Calculated properties

At the PBEsol level, MoTaCN in R3m, #160 shows a resistivity times mean free path, ρλ (mean over directions) of 9.679 10⁻¹⁶ Ω m², a resistivity times mean free path, ρλ (in the basal plane) of 7.116 10⁻¹⁶ Ω m², a resistivity times mean free path, ρλ (along c) of 34.59 10⁻¹⁶ Ω m² and a Poisson's ratio (Hill average) of 0.400. According to PET-OMAD-S (machine-learned potential), B2 NiAl in Pm-3m (+4.5% shear strain between [001] and [110]) (remark: without LO-TO splitting) has a highest zone-center phonon frequency of 331 cm⁻¹. At the HSE06 level, NaK3TiS4 in P-43m (on the lattice of NaAg3TiS4) shows a theoretical smallest direct gap of 2.404 eV. According to HSE06, NiCo2Si3P6 in C2, #5 (biaxially strained by -2.4% in the (010) plane) has an energy relative to the unstrained cell of 9.356 meV/atom and a mean in-plane stress, positive in tension of -3.789 GPa. At the r²SCAN level, GaMg2AgSe4 in I-42m, #121 shows a density of 4.409 g/cm³, a mean distance to the nearest neighbour of 2.485 Å, a lattice constant a of 6.005 Å, a lattice constant c of 11.32 Å and a mean distance from the Mg site to its 4 nearest neighbours of 2.566 Å. According to r²SCAN, Mg2CaNSb in P4/mmm, #123 has a formation energy of -0.92 eV per atom. According to PBEsol, zircon scandium vanadate has a volume of 11.6 Å³ per atom. In the lab, it shows a volume of 11.72 Å³/atom (diffraction). At the PBEsol level, Li2Tl2SSe3 in C2 shows a formation energy of -0.60 eV per atom. According to optPBE-vdW, Ta2ZrC in Cmmm, #65 (+2% equibiaxial strain in (001), other strain components zero) (remark: without LO-TO splitting) has a highest zone-center phonon frequency of 701 cm⁻¹. According to PBEsol+D3(BJ), AlIn4As2Sb3 in Cm, #8 (remark: doubtful: it includes the strain energy of another functional's geometry) has a formation energy of -0.04 eV per atom. According to r²SCAN, HgZnS2 in Pna21 (-1% biaxial strain in the (001) plane) has a volume of 22.2 Å³ per atom. At the HSEsol level, CuRhIn4 in I422, #97 shows a volume of 19.0 Å³ per atom. According to r²SCAN, IrNaS2 in R3m, #160 has a formation energy of -0.85 eV per atom. At the PBEsol level, MgSc2Ga in P4/mmm shows a resistivity at 300 K of 32.6 μΩ cm. According to PBEsol, Ga2InN2As in P3m1, #156 (biaxially strained by +3.6% in the (10-10) plane) has a density of states within about 0.2 eV of the Fermi level of 0.115 states/eV per atom, an energy relative to the unstrained cell of 23.20 meV/atom and a mean in-plane stress, positive in tension of 6.143 GPa. According to PBEsol, LaLu3N2Se2F2 in Cm (+0.5% biaxial strain in the (010) plane) (remark: without LO-TO splitting) has a highest zone-center phonon frequency of 590 cm⁻¹.